First-principles data

Ba8HfZrO12 (space group R-3) by PW91 -> computed band gap 3.25 eV
SnGeS2Se2 (space group Pm), isolated sheet, 1-layer-thick film by PBE0@PBE -> computed band gap 1.71 eV
Mg7ZnS8 (space group P3m1) by PBE0@PBE -> computed band gap 4.88 eV
Ge5C7 (space group Cm) by LDA -> computed band gap 0.00 eV
Y2GeI2 (space group R-3m) by r2SCAN0 -> computed band gap 1.36 eV
Li3AlGa2S6 (space group C2), isolated sheet, 1-layer-thick film by HSE06@PBE -> computed band gap 3.81 eV
ordered HfTe0.5Se1.5 (space group P-3m1), isolated sheet, 2L by r2SCAN+rVV10 -> computed band gap 0.15 eV
Ge3Bi3Sb2AsSe12, isolated sheet by HSE06 -> computed band gap 0.33 eV
SrSnMoO6 (space group P312) by HSE06@PBE -> computed band gap 3.82 eV
ordered ZnS0.6Se0.4 (space group R3m), (11-20)-oriented surface, slab thickness = 5.8 Å by PBE+D3 -> computed band gap 2.81 eV
BaFe2Se3 (space group Pnma) by PBE (remark: not the ground state) -> computed band gap 0.00 eV [expt.: band gap = 0.25 eV (single crystal, 300 K, optical conductivity onset from reflectivity)]
SnGe2N4 (space group P21/m) by HSE06+D3(BJ)-ATM -> computed band gap 2.59 eV
Ge5SiP6 (space group Cm), isolated sheet, 1-layer-thick film by PBE+D3(BJ) -> computed band gap 1.66 eV
BiAsSeTe2, isolated sheet by HSEsol -> computed band gap 1.07 eV
TiO2 (space group P3121), (10-11)-oriented surface, slab thickness = 3.9 Å by HSE06 -> computed band gap 4.28 eV [expt.: bulk TiO2 (anatase, I41/amd): band gap = 3.2 eV]
HgInGaSe4 (space group C2) by LDA -> computed band gap 0.68 eV
Y3TlZnAs3P (space group R3m) by PBE -> computed band gap 0.98 eV
rutile-type SiO2, (100)-oriented surface, slab thickness = 8.4 Å by HSE06@PBE -> computed band gap 6.55 eV [expt.: bulk SiO2 (P42/mnm): optical gap = 8.75 eV (single crystal, 290 K, optical absorption threshold)]
ordered AlP0.5Sb0.5 (space group R3m), (11-20)-oriented surface, slab thickness = 10.3 Å by HSE06 -> computed band gap 0.95 eV
AgP2BiSe6 (space group P21) by HSE06+D3(BJ) -> computed band gap 2.50 eV [expt.: AgP2BiSe6 (R-3): band gap = 1.6 eV (an indirect gap, at 20 K, by optical transmission, on a thin flake)]
BiAs (space group C2/m), (100) surface, 7.2 Å film by vdW-DF-cx -> computed band gap 0.00 eV
AlGa2P2As (space group Imm2) by HSE06@PBE -> computed band gap 2.16 eV
rhombohedral BiI3, isolated sheet, 1-layer-thick film by HSE06 (remark: doubtful: the k-points may have missed a band edge, or a crossing of bands) -> computed band gap 3.31 eV [expt.: BiI3 (6-layer polytype, R-3): band gap = 2.8 eV (film, 1 layer, scanning tunnelling spectroscopy)]
orthorhombic GeSe, isolated sheet, 2L by HSE03 -> computed band gap 1.32 eV [expt.: GeSe (Pnma): band gap = 1.26 eV (nanostructure, 4 layers, diffuse reflectance)]
SrFI (space group P4/nmm), sheet, 2 layers by PBE+D3(BJ) -> computed band gap 4.48 eV
LuInO3 (space group R-3), (0001) surface, 9.8 Å film by HSE06@PBE -> computed band gap 3.68 eV
GeSb2Te4 (space group R3m), isolated sheet, 1-layer-thick film by SCAN -> computed band gap 0.40 eV
matlockite (PbFCl) by HSE06@PBE -> computed band gap 4.43 eV [expt.: band gap = 5.2 eV (single crystal, reflection spectroscopy)]
CaGaGeH (space group P3m1) by WC -> computed band gap 0.32 eV
TaN, (10-10) film, about 8 Å thick by WC -> computed band gap 0.00 eV
CdI2-type HfSe2, isolated sheet, 1-layer-thick film by HSE06 -> computed band gap 1.20 eV [expt.: bulk HfSe2 (P-3m1): band gap = 1.1 eV]
ScTlSe2 (space group R-3m), (11-20)-oriented surface, slab thickness = 3.9 Å by LAK -> computed band gap 2.43 eV